When bismuth lanthanum oxide (BiLaO3) (R3c) is calculated with CHGNet 0.3.0 (machine-learned potential), the atomic volume is 17.4 Å3/atom.
When Ge3SnS8 (P-4m2) (keeping the Hf3SnS8 lattice) is calculated with rev-vdW-DF2, the density of states within about 0.4 eV of the Fermi energy is 0.410 states/eV per atom.
We ran r²SCAN on cadmium arsenide (CdAs) (P63/mmc) and found that its E_form is 0.12 eV per atom.
When WNb3 (P4/mmm) (on the lattice of WMo3) is calculated with LAK, the density of states within about 0.2 eV of the Fermi energy is 0.994 states/eV per atom and the mean Fermi velocity ⟨vF⟩ is 6.073 10⁵ m/s.
We ran GGA-PBEsol on Rh2O3(II)-type gallium oxide ((001)-plane biaxial strain: +2.4%, cell clamped out of plane) and found that its calculated minimum direct band gap is 2.034 eV. Experiment gives unstrained Ga2O3 (β, C2/m) a smallest direct gap of 4.9 eV (ARPES).
When Li2HfO3 (C2/m) is calculated with GGA-PBE, the calculated band-gap energy is 4.02 eV.
When lithium thallium indium fluoride (LiTl2InF6) (Fm-3m) is calculated with GGA-PBE, the calculated minimum direct band gap is 4.083 eV.
We ran rigid-ion Morse (force field) on cobalt zinc oxide (CoZnO2) (Cm) and found that its atomic volume is 11.8 Å3/atom.
When Co9S8 (Fm-3m) (+0.75% biaxial strain in the (001) plane) is calculated with GGA-PBEsol, the calculated band-gap energy is 0.00 eV. When unstrained Co9S8 (Fm-3m) is measured, the band gap is 0 eV (metallic, no gap).
When C14 Mo2Co3Si is calculated with GGA-PBE, the lattice parameter a is 4.761 Å and the unit cell dimension c is 7.384 Å.
When monoclinic Nb6C5 (C2/m) (+1.5% biaxial strain in the (010) plane) is calculated with GGA-PBEsol, the lattice parameter a is 5.531 Å, the unit cell dimension b is 9.332 Å, the unit cell dimension c is 5.517 Å, the ρ is 7.647 g cm⁻³, the mean nearest-neighbour (NN) spacing is 2.137 Å and the shortest center-to-vertex distance in the Nb coordination polyhedron is 2.115 Å. As measured, Nb6C5 (C2/m) has a = 5.447, b = 9.435, c = 5.447 Å (diffraction, on the paper's own axes).
When In2PAs (P3m1) is calculated with GFN1-xTB (tight binding) (remark: without LO-TO splitting), the highest Γ-point phonon frequency is 342 1/cm.